Relaxed structures from a DFT study of Ru on Bi's site in Bi2Te3 (R-3m)

They can include metastable forms and reference structures, such as a clean host or a free molecule. Learned potentials proposed many of the starting structures, and made any amorphous part.

A periodic cell (Bi37RuTe57, charge -1), relaxed in r2SCAN+rVV10:
95
Lattice="-4.3949 10.1496 -10.4599 -15.3822 3.8061 0 -4.3949 12.687 10.4599" pbc="T T T"
Bi -17.583 12.699 -8.42
Bi -13.182 12.722 -8.41
Bi -8.789 12.71 -8.423
Te -4.397 7.615 -6.71
Te -15.386 11.435 -6.703
Te -10.985 11.429 -6.709
Te -6.594 11.435 -6.708
Te -17.58 15.243 -6.701
Te -13.164 15.275 -6.688
Te -8.778 15.261 -6.714
Te -10.976 6.354 -3.769
Te -13.179 10.16 -3.775
Te -8.772 10.164 -3.751
Te -4.385 10.162 -3.757
Te -15.371 13.974 -3.751
Te -6.586 13.962 -3.754
Te -17.572 17.767 -3.754
Te -8.8 17.789 -3.785
Te -6.571 6.363 -3.741
Te -17.583 10.167 -3.748
Te -10.933 13.945 -3.741
Te -13.195 17.758 -3.74
Bi -13.179 5.078 -2.059
Bi -15.368 8.881 -2.06
Bi -6.609 16.518 -2.053
Bi -17.584 20.323 -2.057
Bi -8.801 20.317 -2.065
Bi -8.779 5.093 -2.041
Bi -4.382 5.127 -2.013
Bi -10.978 8.895 -2.045
Bi -6.567 8.91 -2.012
Bi -17.567 12.713 -2.023
Bi -13.165 12.685 -2.022
Bi -8.763 12.694 -2.043
Bi -19.767 16.497 -2.021
Bi -15.381 16.501 -2.047
Bi -10.966 16.5 -2.017
Bi -13.189 20.321 -2.043
Te -15.383 3.828 0
Te -10.984 3.817 0
Te -6.59 3.82 -0.01
Te -2.189 3.813 -0.016
Te -13.179 7.618 -0.008
Te -8.791 7.623 -0.014
Te -15.359 11.415 -0.026
Te -10.978 11.431 -0.015
Te -13.176 15.241 -0.023
Te -8.799 15.228 -0.011
Te -15.381 19.049 -0.027
Te -10.98 19.038 -0.001
Te -19.783 19.057 -0.022
Te -21.979 22.848 -0.004
Te -13.193 22.843 0.004
Te -17.585 22.857 0.001
Te -4.385 7.882 0.156
Te -6.354 11.296 0.168
Te -17.799 15.107 0.158
Ru -4.393 10.159 1.766
Bi -15.385 6.381 2.049
Bi -6.557 6.406 2.027
Bi -17.596 10.205 2.025
Bi -8.733 10.161 2.031
Bi -11.006 13.948 2.048
Bi -6.572 13.917 2.024
Bi -15.428 13.961 2.019
Bi -17.612 17.731 2.013
Bi -8.782 17.744 2.041
Bi -13.204 17.76 2.03
Bi -19.789 21.563 2.049
Bi -15.412 21.557 2.043
Bi -10.993 21.573 2.035
Bi -10.973 6.362 2.053
Bi -13.164 10.154 2.055
Te -6.243 9.095 3.395
Te -17.915 12.9 3.384
Te -19.774 16.105 3.379
Te -15.404 16.492 3.738
Te -15.385 8.932 3.768
Te -10.95 8.885 3.773
Te -13.217 12.687 3.765
Te -8.778 12.694 3.751
Te -10.999 16.497 3.752
Te -6.575 16.474 3.767
Te -17.609 20.28 3.765
Te -13.193 20.303 3.752
Te -15.408 11.445 6.678
Te -10.979 11.444 6.691
Te -6.593 11.431 6.679
Te -17.586 15.231 6.674
Te -13.184 15.235 6.696
Te -8.788 15.295 6.739
Te -19.776 19.006 6.681
Bi -15.394 13.975 8.404
Bi -10.994 13.988 8.438
Bi -6.589 13.972 8.43

A periodic cell (Bi37RuTe57, charge +1, atomic moments summing to 1.6 μB), relaxed in r2SCAN+rVV10 with forces of up to 0.12 eV/Å left:
95
Lattice="-4.3949 10.1496 -10.4599 -15.3822 3.8061 0 -4.3949 12.687 10.4599" pbc="T T T"
Bi -17.586 12.697 -8.417
Bi -13.192 12.707 -8.414
Bi -8.797 12.697 -8.417
Te -4.399 7.619 -6.704
Te -15.384 11.426 -6.704
Te -10.992 11.421 -6.706
Te -6.597 11.433 -6.702
Te -17.581 15.245 -6.708
Te -8.786 15.249 -6.709
Te -13.162 15.268 -6.698
Te -10.984 6.35 -3.772
Te -6.587 6.363 -3.751
Te -17.577 10.156 -3.769
Te -13.176 10.15 -3.774
Te -8.78 10.158 -3.762
Te -4.395 10.16 -3.783
Te -15.365 13.966 -3.777
Te -6.585 13.964 -3.765
Te -17.587 17.773 -3.771
Te -13.193 17.768 -3.756
Te -8.804 17.789 -3.786
Te -10.951 13.951 -3.749
Bi -13.182 5.079 -2.062
Bi -4.392 5.08 -2.061
Bi -15.37 8.875 -2.063
Bi -17.576 12.7 -2.068
Bi -8.797 12.702 -2.076
Bi -19.778 16.499 -2.057
Bi -15.364 16.516 -2.088
Bi -6.599 16.524 -2.05
Bi -17.598 20.328 -2.055
Bi -13.18 20.337 -2.05
Bi -8.789 20.319 -2.059
Bi -8.793 5.09 -2.041
Bi -10.984 8.882 -2.045
Bi -6.584 8.898 -2.043
Bi -13.188 12.677 -2.031
Bi -10.961 16.517 -2.022
Te -0.008 0.018 -0.001
Te -10.986 3.821 0.001
Te -6.586 3.834 -0.007
Te -2.203 3.815 -0.016
Te -13.184 7.619 -0.008
Te -8.785 7.627 -0.01
Te -15.371 11.414 -0.029
Te -10.971 11.429 -0.004
Te -13.204 15.234 -0.019
Te -8.805 15.22 -0.003
Te -19.793 19.047 -0.025
Te -15.396 19.037 -0.029
Te -10.992 19.036 -0.002
Te -21.986 22.845 -0.006
Te -13.2 22.844 0.004
Te -17.592 22.857 -0.008
Te -4.388 7.907 0.159
Te -6.356 11.293 0.179
Te -17.823 15.092 0.157
Ru -4.411 10.166 1.773
Bi -15.396 6.367 2.043
Bi -10.985 6.358 2.04
Bi -6.565 6.37 2.009
Bi -17.613 10.18 2.008
Bi -13.194 10.159 2.042
Bi -8.778 10.175 2.025
Bi -6.606 13.931 2.023
Bi -15.416 13.977 2.007
Bi -11.017 13.967 2.048
Bi -17.583 17.742 2
Bi -13.196 17.773 2.04
Bi -8.792 17.757 2.047
Bi -19.796 21.559 2.044
Bi -15.404 21.563 2.044
Bi -10.996 21.577 2.046
Te -6.275 9.082 3.409
Te -17.907 12.884 3.407
Te -19.782 16.137 3.395
Te -15.404 16.496 3.741
Te -15.405 8.928 3.753
Te -10.964 8.901 3.761
Te -13.239 12.703 3.752
Te -8.806 12.705 3.755
Te -11.004 16.507 3.762
Te -6.586 16.473 3.764
Te -17.609 20.268 3.753
Te -13.198 20.307 3.759
Te -15.412 11.447 6.677
Te -10.994 11.444 6.688
Te -6.588 11.426 6.668
Te -17.599 15.229 6.669
Te -13.192 15.237 6.695
Te -8.796 15.27 6.72
Te -19.78 19.005 6.678
Bi -15.396 13.979 8.401
Bi -11.009 13.968 8.43
Bi -6.58 13.964 8.421

A periodic cell (Bi37RuTe57, atomic moments summing to 0.9 μB), relaxed in r2SCAN+rVV10 with forces of up to 0.13 eV/Å left:
95
Lattice="-4.3949 10.1496 -10.4599 -15.3822 3.8061 0 -4.3949 12.687 10.4599" pbc="T T T"
Bi -17.586 12.697 -8.417
Bi -13.19 12.715 -8.409
Bi -8.794 12.698 -8.415
Te -4.4 7.617 -6.705
Te -15.389 11.43 -6.699
Te -10.992 11.424 -6.705
Te -6.594 11.432 -6.701
Te -17.578 15.243 -6.702
Te -8.783 15.249 -6.708
Te -13.161 15.272 -6.694
Te -10.985 6.351 -3.766
Te -17.581 10.163 -3.755
Te -13.181 10.155 -3.773
Te -8.779 10.161 -3.753
Te -4.389 10.162 -3.762
Te -15.371 13.971 -3.757
Te -6.588 13.963 -3.757
Te -17.574 17.773 -3.761
Te -8.805 17.796 -3.787
Te -6.582 6.362 -3.742
Te -10.943 13.949 -3.744
Te -13.199 17.767 -3.743
Bi -13.185 5.076 -2.057
Bi -15.371 8.877 -2.061
Bi -8.783 12.7 -2.058
Bi -15.374 16.511 -2.062
Bi -6.606 16.522 -2.054
Bi -17.591 20.327 -2.054
Bi -8.799 20.32 -2.054
Bi -8.79 5.092 -2.038
Bi -4.389 5.106 -2.033
Bi -10.984 8.89 -2.042
Bi -6.579 8.905 -2.025
Bi -17.574 12.705 -2.037
Bi -13.18 12.683 -2.027
Bi -19.773 16.504 -2.035
Bi -10.967 16.513 -2.023
Bi -13.188 20.332 -2.041
Te -0.008 0.019 0.002
Te -10.988 3.819 0.004
Te -6.591 3.823 -0.006
Te -2.198 3.81 -0.013
Te -13.183 7.618 -0.007
Te -8.789 7.625 -0.01
Te -15.368 11.414 -0.027
Te -10.976 11.43 -0.008
Te -13.187 15.237 -0.02
Te -8.804 15.227 -0.01
Te -15.392 19.043 -0.025
Te -10.992 19.036 0.002
Te -19.79 19.056 -0.023
Te -21.985 22.846 -0.003
Te -13.199 22.842 0.006
Te -17.592 22.858 0
Te -4.389 7.889 0.16
Te -6.348 11.296 0.173
Te -17.813 15.103 0.158
Ru -4.398 10.157 1.796
Bi -15.387 6.371 2.049
Bi -10.978 6.363 2.046
Bi -6.56 6.379 2.016
Bi -17.609 10.179 2.011
Bi -13.18 10.16 2.048
Bi -8.758 10.179 2.021
Bi -6.595 13.929 2.015
Bi -15.419 13.977 2.006
Bi -17.599 17.737 2.007
Bi -13.203 17.767 2.043
Bi -8.791 17.753 2.044
Bi -19.793 21.565 2.047
Bi -15.411 21.56 2.046
Bi -10.997 21.575 2.043
Bi -11.011 13.958 2.052
Te -6.275 9.079 3.398
Te -17.895 12.879 3.391
Te -19.783 16.135 3.388
Te -15.407 16.494 3.745
Te -15.396 8.927 3.759
Te -10.957 8.903 3.764
Te -13.232 12.7 3.758
Te -8.79 12.701 3.758
Te -11.003 16.502 3.759
Te -6.585 16.473 3.762
Te -17.61 20.273 3.759
Te -13.199 20.306 3.76
Te -15.41 11.447 6.68
Te -10.987 11.445 6.691
Te -6.592 11.426 6.676
Te -17.599 15.225 6.674
Te -13.192 15.236 6.698
Te -8.795 15.283 6.735
Te -19.782 19.003 6.683
Bi -15.398 13.976 8.406
Bi -11.005 13.977 8.434
Bi -6.589 13.962 8.427

A periodic cell (Bi37RuTe57, charge +2, atomic moments summing to 2.3 μB), relaxed in r2SCAN+rVV10:
95
Lattice="-4.3949 10.1496 -10.4599 -15.3822 3.8061 0 -4.3949 12.687 10.4599" pbc="T T T"
Bi -17.584 12.69 -8.416
Bi -13.197 12.702 -8.415
Bi -8.798 12.683 -8.415
Te -4.397 7.614 -6.704
Te -15.384 11.421 -6.703
Te -10.994 11.417 -6.704
Te -6.594 11.428 -6.698
Te -17.581 15.238 -6.707
Te -8.787 15.237 -6.71
Te -13.168 15.262 -6.696
Te -10.983 6.347 -3.771
Te -6.589 6.365 -3.753
Te -13.171 10.149 -3.772
Te -17.577 10.161 -3.769
Te -8.777 10.154 -3.76
Te -4.394 10.156 -3.787
Te -10.953 13.949 -3.752
Te -15.372 13.957 -3.772
Te -6.583 13.961 -3.765
Te -17.584 17.766 -3.774
Te -13.192 17.762 -3.76
Te -8.801 17.787 -3.791
Bi -13.181 5.083 -2.069
Bi -4.392 5.07 -2.066
Bi -15.367 8.883 -2.061
Bi -6.586 8.895 -2.054
Bi -17.583 12.7 -2.074
Bi -8.802 12.707 -2.076
Bi -19.779 16.496 -2.061
Bi -15.368 16.514 -2.087
Bi -6.591 16.52 -2.051
Bi -17.597 20.326 -2.057
Bi -13.177 20.337 -2.056
Bi -8.776 20.316 -2.061
Bi -8.797 5.088 -2.033
Bi -10.982 8.877 -2.04
Bi -13.188 12.672 -2.026
Bi -10.964 16.523 -2.033
Te -0.008 0.017 -0.002
Te -10.987 3.818 0
Te -6.583 3.838 0.003
Te -2.205 3.827 -0.005
Te -13.183 7.614 -0.01
Te -8.782 7.63 -0.001
Te -15.373 11.417 -0.027
Te -10.967 11.425 0.001
Te -13.2 15.23 -0.011
Te -8.798 15.211 0.004
Te -19.792 19.044 -0.029
Te -15.397 19.031 -0.026
Te -10.99 19.033 -0.004
Te -21.987 22.844 -0.011
Te -13.199 22.84 0.001
Te -17.594 22.857 -0.012
Te -4.394 7.907 0.178
Te -6.35 11.286 0.185
Te -17.813 15.095 0.162
Ru -4.403 10.164 1.791
Bi -15.392 6.353 2.045
Bi -10.991 6.355 2.035
Bi -6.576 6.355 2.016
Bi -17.614 10.15 2.01
Bi -13.197 10.162 2.038
Bi -8.783 10.167 2.031
Bi -6.612 13.938 2.013
Bi -15.399 13.987 2.008
Bi -17.571 17.754 1.995
Bi -13.184 17.779 2.042
Bi -8.794 17.762 2.041
Bi -19.792 21.56 2.037
Bi -15.396 21.565 2.043
Bi -10.992 21.578 2.047
Bi -11.015 13.965 2.056
Te -6.267 9.078 3.424
Te -17.907 12.885 3.403
Te -19.776 16.134 3.404
Te -15.4 16.501 3.738
Te -17.607 20.27 3.747
Te -15.406 8.923 3.751
Te -10.971 8.895 3.764
Te -13.236 12.7 3.759
Te -8.795 12.701 3.756
Te -11 16.51 3.764
Te -6.585 16.469 3.753
Te -13.197 20.308 3.76
Te -15.407 11.442 6.673
Te -10.989 11.442 6.687
Te -6.586 11.428 6.666
Te -17.6 15.226 6.659
Te -13.189 15.244 6.696
Te -8.794 15.269 6.717
Te -19.781 19.014 6.676
Bi -15.393 13.977 8.394
Bi -11.008 13.964 8.43
Bi -6.57 13.955 8.411

A periodic cell (Bi19RuTe30, charge +3, net moment 4 μB), relaxed in HSE06 with forces of up to 0.12 eV/Å left:
50
Lattice="-10.9873 3.8061 0 -2.1975 6.3435 -10.4599 -2.1975 -8.8809 -10.4599" pbc="T T T"
Bi -8.735 -0.083 -18.925
Bi -13.153 -0.01 -18.845
Te -13.183 2.521 -17.188
Te -10.941 -1.254 -17.143
Te -6.583 -1.303 -17.138
Te -4.35 -2.477 -14.268
Te -13.174 -2.491 -14.23
Te -8.744 -2.501 -14.243
Te -10.958 1.271 -14.179
Te -6.561 1.315 -14.21
Te -13.181 5.115 -14.189
Te -8.816 5.089 -14.19
Bi -6.563 -3.797 -12.551
Bi -13.214 -0.013 -12.551
Bi -8.823 0.009 -12.552
Bi -10.964 -3.796 -12.496
Bi -4.416 0.031 -12.48
Bi -6.606 3.804 -12.465
Bi -10.958 3.882 -12.525
Bi -13.185 7.62 -12.484
Te -8.765 -5.073 -10.476
Te -10.967 -1.26 -10.461
Te -2.201 -8.841 -10.426
Te -4.412 2.536 -10.431
Te -8.796 2.557 -10.42
Te -11.022 6.323 -10.432
Te -6.597 6.344 -10.425
Te -4.379 -4.794 -10.261
Te -6.321 -1.421 -10.257
Te -2.477 -1.379 -10.184
Ru -4.37 -2.521 -8.622
Bi -2.222 -6.398 -8.476
Bi -8.79 -2.487 -8.446
Bi -6.631 1.227 -8.399
Bi -11.007 1.296 -8.413
Bi -8.786 5.035 -8.354
Bi -4.394 5.025 -8.351
Bi -2.217 1.234 -8.343
Te -6.251 -3.639 -7.126
Te -2.543 -3.631 -7.047
Te -4.451 -0.383 -6.952
Te -8.856 -0.042 -6.679
Te -6.598 3.735 -6.649
Te -11.022 3.765 -6.635
Te -2.191 3.767 -6.643
Te -2.208 -1.212 -3.765
Te -4.391 2.548 -3.792
Te -8.786 2.566 -3.748
Bi -2.222 1.269 -2.09
Bi -6.612 1.331 -2

A periodic cell (Bi19RuTe30, charge +3, net moment 2 μB), relaxed in HSE06 with forces of up to 0.13 eV/Å left:
50
Lattice="-10.9873 3.8061 0 -2.1975 6.3435 -10.4599 -2.1975 -8.8809 -10.4599" pbc="T T T"
Te -4.411 -2.525 -20.909
Bi -8.725 -0.093 -18.918
Bi -13.153 0.012 -18.843
Te -6.559 -1.301 -17.138
Te -10.936 -1.242 -17.135
Te -13.142 2.534 -17.141
Te -4.367 -2.481 -14.285
Te -13.182 -2.507 -14.235
Te -8.777 -2.522 -14.246
Te -10.956 1.258 -14.197
Te -6.581 1.311 -14.211
Te -13.199 5.114 -14.209
Te -8.811 5.089 -14.198
Bi -13.222 -0.021 -12.57
Bi -8.83 -0.013 -12.552
Bi -10.986 -3.799 -12.471
Bi -6.57 -3.793 -12.545
Bi -4.426 0.029 -12.491
Bi -6.607 3.791 -12.463
Bi -10.966 3.882 -12.533
Bi -13.203 7.615 -12.484
Te -8.764 -5.079 -10.473
Te -10.966 -1.253 -10.457
Te -4.416 2.528 -10.435
Te -8.798 2.566 -10.424
Te -11.024 6.323 -10.437
Te -6.601 6.345 -10.428
Te -6.325 -1.4 -10.258
Te -4.36 -4.801 -10.248
Te -2.487 -1.38 -10.181
Ru -4.378 -2.525 -8.626
Bi -2.184 -6.406 -8.469
Bi -8.785 -2.481 -8.452
Bi -6.617 1.24 -8.402
Bi -11.01 1.288 -8.41
Bi -4.374 5.032 -8.358
Bi -2.216 1.25 -8.335
Bi -8.767 5.046 -8.341
Te -6.244 -3.643 -7.107
Te -2.529 -3.646 -7.044
Te -4.446 -0.377 -6.952
Te -8.84 -0.032 -6.675
Te -6.568 3.745 -6.636
Te -11.004 3.77 -6.646
Te -2.179 3.788 -6.635
Te -2.237 -1.206 -3.786
Te -4.406 2.546 -3.799
Te -8.804 2.574 -3.747
Bi -2.23 1.271 -2.087
Bi -6.621 1.335 -1.995

A periodic cell (Bi19RuTe30, charge +2, net moment 1 μB), relaxed in HSE06 with forces of up to 0.14 eV/Å left:
50
Lattice="-10.9873 3.8061 0 -2.1975 6.3435 -10.4599 -2.1975 -8.8809 -10.4599" pbc="T T T"
Te -4.408 -2.527 -20.909
Bi -8.733 -0.087 -18.932
Bi -13.164 0.008 -18.845
Te -10.942 -1.25 -17.155
Te -13.168 2.536 -17.174
Te -6.578 -1.3 -17.142
Te -4.354 -2.491 -14.27
Te -13.179 -2.492 -14.212
Te -8.758 -2.507 -14.223
Te -10.96 1.263 -14.157
Te -6.568 1.308 -14.205
Te -13.178 5.117 -14.184
Te -8.815 5.09 -14.191
Bi -10.981 -3.801 -12.475
Bi -6.562 -3.796 -12.536
Bi -13.218 -0.015 -12.537
Bi -8.822 0.001 -12.539
Bi -4.408 0.023 -12.492
Bi -6.607 3.795 -12.476
Bi -10.959 3.88 -12.519
Bi -13.192 7.639 -12.472
Te -8.768 -5.081 -10.474
Te -10.967 -1.253 -10.456
Te -4.415 2.524 -10.438
Te -8.795 2.564 -10.426
Te -11.016 6.325 -10.433
Te -6.599 6.343 -10.431
Te -4.377 -4.824 -10.278
Te -6.335 -1.409 -10.275
Te -2.47 -1.371 -10.198
Ru -4.396 -2.531 -8.655
Bi -2.209 -6.357 -8.453
Bi -8.782 -2.488 -8.449
Bi -6.62 1.231 -8.404
Bi -11.025 1.298 -8.409
Bi -4.38 5.039 -8.361
Bi -2.22 1.241 -8.348
Bi -8.78 5.044 -8.348
Te -6.244 -3.65 -7.129
Te -2.538 -3.645 -7.044
Te -4.442 -0.391 -6.969
Te -8.853 -0.038 -6.685
Te -6.585 3.737 -6.647
Te -11.013 3.772 -6.644
Te -2.193 3.777 -6.647
Te -2.205 -1.212 -3.765
Te -4.389 2.549 -3.783
Te -8.789 2.575 -3.747
Bi -2.217 1.264 -2.073
Bi -6.613 1.323 -2.005

A periodic cell (Bi19RuTe30, charge +1, net moment 2 μB), relaxed in HSE06 with forces of up to 0.11 eV/Å left:
50
Lattice="-10.9873 3.8061 0 -2.1975 6.3435 -10.4599 -2.1975 -8.8809 -10.4599" pbc="T T T"
Bi -8.741 -0.033 -18.913
Bi -13.172 0.011 -18.84
Te -10.954 -1.254 -17.157
Te -13.189 2.527 -17.157
Te -6.588 -1.297 -17.147
Te -4.357 -2.481 -14.251
Te -13.18 -2.493 -14.213
Te -8.758 -2.502 -14.217
Te -10.962 1.277 -14.151
Te -6.579 1.316 -14.209
Te -13.171 5.113 -14.18
Te -8.821 5.09 -14.18
Bi -10.987 -3.793 -12.477
Bi -6.56 -3.783 -12.527
Bi -13.196 -0.011 -12.508
Bi -8.813 0.017 -12.532
Bi -4.406 0.011 -12.471
Bi -6.614 3.797 -12.474
Bi -10.963 3.878 -12.5
Bi -13.194 7.633 -12.482
Te -8.78 -5.081 -10.47
Te -10.975 -1.258 -10.473
Te -2.213 -8.863 -10.446
Te -4.413 2.527 -10.439
Te -8.786 2.558 -10.437
Te -11.007 6.336 -10.437
Te -6.591 6.352 -10.439
Te -4.388 -4.824 -10.295
Te -6.343 -1.431 -10.279
Te -2.445 -1.37 -10.227
Ru -4.386 -2.54 -8.684
Bi -2.206 -6.346 -8.447
Bi -8.745 -2.517 -8.41
Bi -6.624 1.21 -8.408
Bi -2.218 1.235 -8.376
Bi -11.04 1.278 -8.415
Bi -4.385 5.043 -8.365
Bi -8.781 5.052 -8.366
Te -6.244 -3.642 -7.083
Te -2.549 -3.633 -7.058
Te -4.431 -0.404 -6.998
Te -8.844 -0.055 -6.668
Te -6.593 3.724 -6.664
Te -11.009 3.765 -6.667
Te -2.204 3.767 -6.652
Te -2.2 -1.213 -3.769
Te -4.383 2.554 -3.78
Te -8.783 2.571 -3.745
Bi -2.217 1.268 -2.071
Bi -6.601 1.322 -2.003

A periodic cell (Bi19RuTe30, charge -1), relaxed in HSE06:
50
Lattice="-10.9873 3.8061 0 -2.1975 6.3435 -10.4599 -2.1975 -8.8809 -10.4599" pbc="T T T"
Bi -8.754 0.02 -18.894
Bi -13.191 0.014 -18.821
Te -6.594 -1.279 -17.157
Te -10.983 -1.26 -17.133
Te -13.179 2.529 -17.145
Te -13.181 -2.499 -14.202
Te -8.753 -2.482 -14.211
Te -4.354 -2.492 -14.223
Te -6.576 1.319 -14.221
Te -13.167 5.114 -14.178
Te -8.837 5.07 -14.18
Te -10.953 1.279 -14.124
Bi -10.985 -3.793 -12.489
Bi -6.558 -3.775 -12.484
Bi -13.181 -0.002 -12.453
Bi -8.778 0.024 -12.52
Bi -4.395 0.008 -12.472
Bi -6.621 3.816 -12.462
Bi -13.194 7.649 -12.469
Bi -10.984 3.862 -12.449
Te -8.79 -5.089 -10.476
Te -10.974 -1.262 -10.486
Te -8.792 2.573 -10.45
Te -6.595 6.328 -10.462
Te -4.414 2.535 -10.447
Te -10.986 6.358 -10.444
Te -4.402 -4.832 -10.298
Te -6.348 -1.417 -10.292
Te -2.428 -1.368 -10.268
Ru -4.401 -2.56 -8.711
Bi -2.203 -6.301 -8.433
Bi -8.721 -2.539 -8.421
Bi -6.6 1.18 -8.403
Bi -2.237 1.206 -8.411
Bi -11.055 1.261 -8.433
Bi -8.783 5.057 -8.372
Bi -4.393 5.051 -8.373
Te -6.245 -3.648 -7.103
Te -2.551 -3.629 -7.085
Te -4.414 -0.427 -7.055
Te -8.844 -0.07 -6.676
Te -6.593 3.736 -6.658
Te -11.029 3.755 -6.681
Te -2.235 3.762 -6.659
Te -8.767 2.572 -3.756
Te -4.369 2.56 -3.76
Te -2.194 -1.2 -3.744
Bi -6.594 1.293 -2.007
Bi -2.208 1.285 -2.039
Te -0.005 -0.002 -0.005

A periodic cell (Bi19RuTe30, charge -3), relaxed in HSE06 with forces of up to 0.12 eV/Å left:
50
Lattice="-10.9873 3.8061 0 -2.1975 6.3435 -10.4599 -2.1975 -8.8809 -10.4599" pbc="T T T"
Bi -13.151 -0.079 -18.921
Bi -8.73 0.076 -18.922
Te -10.991 -1.356 -17.196
Te -6.556 -1.268 -17.18
Te -13.188 2.473 -17.166
Te -10.583 1.342 -14.653
Te -8.691 -2.505 -14.254
Te -6.472 1.355 -14.259
Te -13.133 -2.445 -14.214
Te -4.3 -2.424 -14.153
Te -13.206 5.057 -14.164
Bi -8.765 0.085 -12.719
Bi -11.009 -3.716 -12.557
Bi -11.26 3.353 -12.567
Bi -6.665 3.904 -12.494
Bi -13.171 7.619 -12.469
Bi -6.504 -3.784 -12.443
Bi -4.424 0.052 -12.424
Bi -12.936 0.604 -12.374
Te -10.916 -1.211 -10.52
Te -8.82 2.516 -10.513
Te -10.99 6.27 -10.47
Te -6.567 6.337 -10.471
Te -8.763 -5.081 -10.439
Te -4.412 2.561 -10.425
Te -4.39 -4.795 -10.245
Te -6.365 -1.441 -10.189
Te -2.674 -1.459 -10.03
Bi -2.167 -6.284 -8.45
Ru -4.48 -2.569 -8.533
Bi -8.77 -2.58 -8.42
Bi -6.645 1.163 -8.4
Bi -2.257 1.25 -8.375
Bi -11.097 1.276 -8.414
Bi -8.78 5.034 -8.448
Bi -4.384 5.074 -8.383
Te -6.334 -3.707 -6.979
Te -2.561 -3.673 -6.991
Te -4.46 -0.39 -6.973
Te -8.873 -0.071 -6.664
Te -11.023 3.763 -6.692
Te -6.585 3.752 -6.678
Te -2.21 3.784 -6.666
Te -6.561 -1.205 -3.774
Te -8.766 2.564 -3.759
Te -2.151 -1.177 -3.723
Te -4.317 2.616 -3.739
Bi -6.608 1.186 -2.073
Bi -2.102 1.372 -2.083
Te -10.95 3.809 -0.03

A periodic cell (Bi19RuTe30, net moment 1 μB), relaxed in HSE06 with forces of up to 0.14 eV/Å left:
50
Lattice="-10.9873 3.8061 0 -2.1975 6.3435 -10.4599 -2.1975 -8.8809 -10.4599" pbc="T T T"
Bi -8.76 0.003 -18.896
Bi -13.193 0.01 -18.847
Te -10.979 -1.259 -17.154
Te -6.598 -1.291 -17.162
Te -13.188 2.524 -17.168
Te -4.356 -2.492 -14.251
Te -13.185 -2.491 -14.208
Te -8.76 -2.495 -14.222
Te -10.966 1.276 -14.152
Te -6.57 1.316 -14.212
Te -13.168 5.121 -14.196
Te -8.826 5.083 -14.18
Bi -10.986 -3.792 -12.488
Bi -6.568 -3.775 -12.521
Bi -13.197 -0.005 -12.493
Bi -8.805 0.023 -12.537
Bi -4.397 0.012 -12.493
Bi -6.61 3.811 -12.463
Bi -10.971 3.877 -12.501
Bi -13.187 7.647 -12.482
Te -2.211 -8.873 -10.461
Te -8.79 -5.081 -10.48
Te -10.976 -1.258 -10.483
Te -4.411 2.525 -10.454
Te -8.793 2.561 -10.451
Te -6.593 6.336 -10.46
Te -11.005 6.339 -10.445
Te -4.411 -4.842 -10.313
Te -6.351 -1.419 -10.315
Te -2.439 -1.374 -10.249
Ru -4.378 -2.557 -8.729
Bi -2.212 -6.32 -8.444
Bi -8.727 -2.536 -8.424
Bi -6.606 1.197 -8.417
Bi -2.227 1.225 -8.399
Bi -11.059 1.277 -8.425
Bi -8.786 5.056 -8.383
Bi -4.395 5.05 -8.389
Te -6.245 -3.66 -7.077
Te -2.563 -3.636 -7.048
Te -4.417 -0.42 -7.019
Te -8.844 -0.064 -6.684
Te -6.596 3.733 -6.68
Te -11.016 3.768 -6.678
Te -2.228 3.759 -6.672
Te -2.188 -1.213 -3.761
Te -8.772 2.575 -3.756
Te -4.383 2.553 -3.772
Bi -2.214 1.26 -2.07
Bi -6.599 1.31 -2.005

A periodic cell (Bi19RuTe30, charge +3, net moment 4 μB), relaxed in DD-RSH-CAM with forces of up to 0.15 eV/Å left:
50
Lattice="-10.9873 3.8061 0 -2.1975 6.3435 -10.4599 -2.1975 -8.8809 -10.4599" pbc="T T T"
Bi -8.737 -0.069 -18.912
Bi -13.158 -0.002 -18.832
Te -10.944 -1.256 -17.116
Te -6.583 -1.297 -17.108
Te -13.179 2.519 -17.148
Te -13.176 -2.496 -14.26
Te -8.746 -2.498 -14.274
Te -4.352 -2.478 -14.299
Te -10.955 1.273 -14.21
Te -6.563 1.321 -14.246
Te -13.181 5.114 -14.222
Te -8.816 5.089 -14.215
Bi -6.564 -3.798 -12.564
Bi -13.209 -0.012 -12.564
Bi -8.817 0.011 -12.563
Bi -10.968 -3.796 -12.507
Bi -4.416 0.028 -12.496
Bi -6.605 3.803 -12.478
Bi -10.965 3.881 -12.535
Bi -13.188 7.619 -12.499
Te -8.765 -5.07 -10.477
Te -10.965 -1.26 -10.466
Te -2.204 -8.853 -10.434
Te -4.412 2.532 -10.431
Te -8.797 2.554 -10.418
Te -11.02 6.326 -10.431
Te -6.598 6.344 -10.422
Te -4.376 -4.81 -10.273
Te -6.343 -1.411 -10.266
Te -2.462 -1.371 -10.197
Ru -4.378 -2.521 -8.631
Bi -2.213 -6.387 -8.458
Bi -8.784 -2.495 -8.425
Bi -6.628 1.223 -8.382
Bi -11.019 1.284 -8.401
Bi -2.217 1.24 -8.336
Bi -8.784 5.035 -8.346
Bi -4.39 5.029 -8.338
Te -6.246 -3.638 -7.076
Te -2.552 -3.633 -7
Te -4.441 -0.396 -6.921
Te -8.857 -0.043 -6.644
Te -6.597 3.737 -6.615
Te -11.023 3.763 -6.61
Te -2.189 3.769 -6.612
Te -2.207 -1.21 -3.798
Te -4.389 2.543 -3.824
Te -8.781 2.567 -3.775
Bi -2.224 1.272 -2.093
Bi -6.607 1.327 -2.011
